We ran PBE on Sr2HfSnO6 (space group No. 12) (+2% biaxial strain in the (001) plane, other dimensions held) and found that its mean NN distance is 2.197 angstrom, its minimum first-shell distance around Hf is 2.102 angstrom and its longest Hf bond length in the first coordination shell is 2.109 angstrom.

When Ni9Al2Ge (space group P4/mmm) (+1.5% biaxial strain in the (100) plane) is calculated with PBEsol, the c lattice constant is 10.73 angstrom, the volumetric mass density is 8.216 g/cm3, the mean NN distance is 2.480 angstrom, the minimum first-shell distance around Ni is 2.479 angstrom, the longest Ni bond length in the first coordination shell is 2.535 angstrom and the out-of-plane strain normal to (100) is -1.923 %.

We ran PET-OMat-S (machine-learned potential) on TiZn2 Laves phase (-3% biaxial strain in the (0001) plane) and found that its strain-induced change in total energy is 18.69 meV atom⁻¹ and its mean in-plane normal stress in the tension-positive convention is -6.983 GPa.

When O3-sodium cobalt oxide (+1.6% uniaxial strain along [1-100]) is calculated with PET-OMAD-S+D3(BJ) (machine-learned potential), the strain-induced change in total energy is 1.987 meV atom⁻¹ and the tension-positive uniaxial stress is 4.555 GPa.

We ran PBEsol on K5AgSe3 (space group P-62m) and found that its average volume per atom is 35.7 Å3/atom.

Experimentally, Ge (Fd-3m) has a shear modulus of 53 GPa, a Young's modulus of 138 GPa, a C11 of 124 GPa (diamond, 298 K, ultrasound), a C12 of 48.3 GPa (single crystal, 298 K, adiabatic) and a C44 of 67 GPa (diamond, single crystal). When diamond-cubic Ge (space group Fd-3m) is calculated with r²SCAN, the arithmetic mean of the Voigt and Reuss shear moduli is 54.09 GPa, the Hill Young's modulus E_H is 129.4 GPa, the elastic modulus C11 is 125.3 GPa, the elastic modulus C12 is 43.83 GPa and the elastic modulus C44 is 65.39 GPa.

When Na5Cl4Br (space group No. 166) (-2.25% biaxial strain in the (0001) plane, other dimensions held) is calculated with PBEsol, the low-frequency dielectric constant is 5.5.

When W4SeS7 (space group No. 8) (-1% biaxial strain in the (100) plane) is calculated with r2SCAN+D3(BJ) (remark: doubtful), the electron band mass is 0.51 mₑ.

Experimentally, unstrained WSe2 (2H, P63/mmc) has a band gap of 1.2 eV. We ran B3PW91 on 2H-tungsten diselenide (-0.8% uniaxial strain along [1-100]) and found that its theoretical energy gap is 1.79 eV.

We ran HSE06@PBE on Al2B2N3As (space group No. 25) (at 8 GPa) and found that its theoretical min. direct gap is 0.911 eV.

When Li3Fe3MnO8 (space group No. 166) is calculated with r²SCAN, the theoretical E_CBM − E_VBM over the mesh k-points only (may exceed the true E_g, taken as 0 if below 0.1 eV) is 0.94 eV.

When HfZrSiGeO8 (space group No. 119) (+3.6% biaxial strain in the (001) plane) is calculated with PBE (remark: doubtful), the directionally averaged hole effective mass (harmonic mean) is 2.516 mₑ.

We ran PBE on In2GaAlP4 (space group No. 6) and found that its theoretical min. direct gap is 1.070 eV.

When TiReS3Se (space group No. 156) (at 3 GPa) is calculated with rev-vdW-DF2, the near-Fermi-level density of states (DOS, window half-width ≈ 0.2 eV) is 0.706 states/eV per atom.

When SrZrNi2Ga2 (space group Imm2) (at 0.5 GPa) is calculated with AM05, the near-Fermi-level density of states (DOS, window half-width ≈ 0.2 eV) is 0.735 states/eV per atom.

We ran GFN1-xTB (tight binding) on PbSi5C3Ge3 (space group No. 156) (+0.75% uniaxial strain along [1-100]) and found that its average volume per atom is 17.8 Å3/atom.

We ran r²SCAN on Sc7InN8 (space group P2/m) (at 3 GPa) and found that its theoretical min. direct gap is 0.768 eV.

Experimentally, unstrained TiO2 (I41/amd) has a volume of 11.37 Å³/atom (298 K, diffraction). When anatase TiO2 (space group I41/amd) (+1.2% uniaxial strain along [001]) is calculated with Buckingham (force field), the average volume per atom is 11.4 Å3/atom.

When LaAlO3 (Pm-3m) is measured, the volume is 11.08 Å³/atom (diffraction). We ran PBEsol on lanthanum aluminate (space group No. 74) and found that its average volume per atom is 10.8 Å3/atom.

We ran LDA on In2GaAlSb4 (space group No. 160) (remark: without LO-TO splitting) and found that its top zone-centre optical mode is 318 cm-1.

We ran PBE+D3(BJ) on Al4TeSe2S (space group No. 156) and found that its directionally averaged hole effective mass (harmonic mean) is 0.310 mₑ, its arithmetic mean of the Voigt and Reuss shear moduli is 18.63 GPa, its Hill Young's modulus E_H is 46.43 GPa, its elastic modulus C11 is 90.25 GPa and its elastic modulus C12 is 23.62 GPa.

We ran PBE on CdNiO2 (space group R-3m) and found that its ΔE_f is -0.72 eV/atom.

We ran PBEsol on SnWO5 (space group No. 31) and found that its average volume per atom is 14.1 Å3/atom.

We ran PET-MAD-S 1.6 (machine-learned potential) on TiWCN (space group No. 160) and found that its lowest q = 0 optical phonon frequency ν_opt (minus sign if imaginary) is 166.7 cm-1.

Experiment gives NiFe (P4/mmm) a volume of 11.49 Å³/atom (diffraction). When NiFe (space group No. 12) is calculated with PET-OMat-S (machine-learned potential), the average volume per atom is 11.3 Å3/atom.

When VReS2Te2 (space group No. 187) (at 1 GPa) is calculated with r2SCAN+rVV10, the net magnetization is 0.21 Bohr magnetons per atom.

We ran WC on Au3Ag3Sn2 (space group No. 25) (at 10 GPa) and found that its near-Fermi-level density of states (DOS, window half-width ≈ 0.2 eV) is 0.304 states/eV per atom.

When manganese telluride (space group No. 194) (-1% biaxial strain in the (0001) plane) is calculated with PBEsol (remark: doubtful), the near-Fermi-level density of states (DOS, window half-width ≈ 0.2 eV) is 0.405 states/eV per atom.

We ran SevenNet-l3i5 (machine-learned potential) on NaAg2PS4 (space group I-42m) (remark: without LO-TO splitting) and found that its top zone-centre optical mode is 494 cm-1.

When CuAu-ordered GaAlN2 is calculated with HSE06@PBE, the theoretical min. direct gap is 3.941 eV.

When Ge2COS (space group No. 9) (+1.5% biaxial strain in the (001) plane) is calculated with PBEsol, the directionally averaged hole effective mass (harmonic mean) is 1.589 mₑ.

Experimentally, Mn4N (Pm-3m) has a formation enthalpy of -30 kcal/mol (298 K). When Mn4N (space group P-43m) is calculated with PET-OMat-S (machine-learned potential), the ΔE_f is 0.08 eV/atom.